{"formula": "cubic CoO", "sg": "Fm-3m", "xc": "PBE", "remark": "the same as without the splitting, since it is a metal in PBE", "frequency of the highest optical mode at Γ with LO–TO splitting [cm^-1]": 353, "measured": "zone-centre LO phonon = 520 cm⁻¹ (rock-salt, neutron scattering)"}
{"formula": "YAB (YAl₃(BO₃)₄)", "xc": "r²SCAN+rVV10, Reuss's bound, as under hydrostatic pressure", "bulk modulus K [GPa]": 199}
{"formula": "T′-Nd₂CuO₄", "sg": "I4/mmm", "xc": "PBEsol", "a [Å]": 3.921, "c lattice constant [Å]": 12.179, "measured": "a = 3.945, c = 12.174 Å (T' (Nd2CuO4 type), polycrystal, oxygen content 3.95 by TGA, powder XRD)"}
{"formula": "matlockite-type PbBrF", "xc": "r²SCAN+rVV10, corrected for spin-orbit coupling", "ΔH_f [eV/atom]": -1.8}
{"formula": "CaMgSi", "sg": "Pnma", "xc": "r²SCAN", "V/N [Å³/atom]": 23, "measured": "volume = 22.93 Å³/atom (296 K, diffraction)"}
{"formula": "NaV₂O₅", "sg": "Pmmn", "xc": "revPBE", "remark": "in its own antiferromagnetic order", "magnetic moment per atom [μB per atom]": 0.0}
{"formula": "Heusler Co2MnSi", "sg": "Fm-3m", "xc": "optB88-vdW", "magnetic moment per atom [μB per atom]": 1.2, "measured": "saturation moment per atom = 1.27 μB (ground state)"}
{"formula": "Ta₂NiS₅", "sg": "Cmcm", "xc": "r²SCAN", "a [Å]": 3.433, "cell parameter along the b axis [Å]": 12.746, "c lattice constant [Å]": 15.169, "measured": "a = 3.415, b = 12.146, c = 15.097 Å (orthorhombic, earlier experimental structure determination, on the paper's own axes)"}
{"formula": "Pb3BiV3O12", "sg": "Cc", "xc": "HSE06+D3", "a [Å]": 10.681, "cell parameter along the b axis [Å]": 15.098, "c lattice constant [Å]": 9.243, "beta [deg]": 125.29}
{"formula": "defect chalcopyrite HgGa₂S₄", "xc": "vdW-DF2", "V/N [Å³/atom]": 25, "measured": "volume = 22.21 Å³/atom (diffraction)"}
{"formula": "KY(TeO₃)₂", "sg": "Pnma", "case": "single point on the r2SCAN geometry", "xc": "G₀W₀@r²SCAN, plus r²SCAN's shift by spin-orbit coupling", "calculated E_g^dir [eV]": 5.29}
{"formula": "Ruddlesden–Popper Sr3Ti2O7", "sg": "I4/mmm", "xc": "rev-vdW-DF2", "ΔH_f [eV/atom]": -3.3}
{"formula": "CuAl2-type FeGe₂", "xc": "r²SCAN", "a [Å]": 5.919, "c lattice constant [Å]": 4.925, "measured": "a = 5.9, c = 4.94 Å (tetragonal)"}
{"formula": "Ca2Ta2O7", "sg": "C2", "xc": "HSE06", "V/N [Å³/atom]": 13, "measured": "Ca2Ta2O7 (Fd-3m): volume = 12.67 Å³/atom (diffraction)"}
{"formula": "NaCl-type YbTe", "xc": "OFR2", "elastic tensor component C33 [GPa]": 118, "elastic tensor component C44 [GPa]": 21.8, "elastic tensor component C66 [GPa]": 21.8}
{"formula": "Zn₂SiO₄-I", "xc": "r²SCANh", "a [Å]": 13.915, "c lattice constant [Å]": 9.274, "measured": "a = 13.96, c = 9.35 Å (S1_3 type)"}